Calculated properties

orthorhombic CdO3Zn2 (space group #36); SevenNet-0+D3(BJ) (machine-learned potential); formation energy per atom -1.3 eV/atom
Na6CrS4 (space group P63mc); r²SCAN; formation energy per atom -1.2 eV/atom
hexagonal Ir3Pt3W2 (space group #187); SevenNet-l3i5 (machine-learned potential); formation energy per atom -0.3 eV/atom
monoclinic MoPt2S8Sn (space group #10); r2SCAN+rVV10; formation energy per atom -0.5 eV/atom
MoIr3 (space group I4/mmm); SevenNet-0 (machine-learned potential); formation energy per atom -0.3 eV/atom
orthorhombic CH3Br (space group #36); r2SCAN-L (remark: doubtful: it includes the strain energy of another functional's geometry); formation energy per atom -0.3 eV/atom
Ti3Au5 (space group P4/mmm); WC (remark: doubtful: it includes the strain energy of another functional's geometry); formation energy per atom -0.5 eV/atom
tetragonal AsCdNaO4 (space group #82); RPA@r2SCAN (remark: doubtful: it includes the strain energy of another functional's geometry); formation energy per atom -1.6 eV/atom
Hf4Pd4TlInSb2 (space group I-4); PET-OMat-S+D3(BJ) (machine-learned potential); formation energy per atom -0.6 eV/atom
monoclinic Ge2InO7Sc (space group #5); PBEsol; formation energy per atom -2.2 eV/atom
tetragonal BaO6SnTi2 (space group #123); LDA (remark: doubtful: it includes the strain energy of another functional's geometry); formation energy per atom -3.0 eV/atom
trigonal Mo2Se2TaTe4 (space group #156); HSE06 (remark: doubtful: it includes the strain energy of another functional's geometry); formation energy per atom -0.5 eV/atom
InAlSe2 (space group Cm); PBEsol; formation energy per atom -0.6 eV/atom
cubic AlIrSrTi (space group #216); N12; formation energy per atom -0.1 eV/atom
orthorhombic copper(I) oxide (space group #74); SevenNet-l3i5 (machine-learned potential); formation energy per atom -0.3 eV/atom [experiment: Cu2O (cubic, Pn-3m): formation enthalpy -168.6 kJ/mol, or -0.5825 eV/atom]
rhombohedral Al2BiGa3P4 (space group #160); HSE06 (remark: doubtful: it includes the strain energy of another functional's geometry); formation energy per atom -0.4 eV/atom
orthorhombic Au4Pd (space group #71); BEEF-vdW; formation energy per atom -0.1 eV/atom
Co3B2 (space group Imma); MACE-MPA-0 (machine-learned potential); formation energy per atom 0.0 eV/atom
tetragonal potassium uranate (space group #139); HSE06; formation energy per atom -2.8 eV/atom [experiment: formation enthalpy -1921 kJ/mol (298.15 K, National Bureau of Standards evaluation of thermochemical measurements)]
hexagonal Co3GeSi2Ti3 (space group #174); LDA (remark: doubtful: it includes the strain energy of another functional's geometry); formation energy per atom -0.8 eV/atom
orthorhombic Ag2MgS4Si (space group #31); r²SCAN; formation energy per atom -0.8 eV/atom
trigonal Au2Co7 (space group #162); rMS-RPBEl (remark: doubtful: it includes the strain energy of another functional's geometry); formation energy per atom 0.1 eV/atom
orthorhombic AgAlAu (space group #38); PBEsol; formation energy per atom -0.3 eV/atom
hexagonal AlPRu3Y (space group #187); PET-OMat-S (machine-learned potential); formation energy per atom -0.5 eV/atom
Ti3TaC3 (space group Cmcm); SOGGA; formation energy per atom -0.8 eV/atom
NbNi2 (space group Immm); SOGGA; formation energy per atom -0.3 eV/atom
monoclinic C3H9Br2IS (space group #15); BEEF-vdW (remark: doubtful: it includes the strain energy of another functional's geometry); formation energy per atom -0.3 eV/atom
monoclinic Ba2O10P2U (space group #12); PBEsol; formation energy per atom -2.9 eV/atom
monoclinic BaBi2 (space group #12); r²SCAN; formation energy per atom -0.7 eV/atom
orthorhombic BiOS2Sb (space group #36); MACE-MPA-0+D3(BJ) (machine-learned potential); formation energy per atom -0.8 eV/atom
tetragonal C4MoTa3 (space group #139); PET-MAD-S 1.6 (machine-learned potential); formation energy per atom -0.5 eV/atom
rhombohedral Co3Mn2 (space group #166); PET-OMat-S (machine-learned potential); formation energy per atom 0.0 eV/atom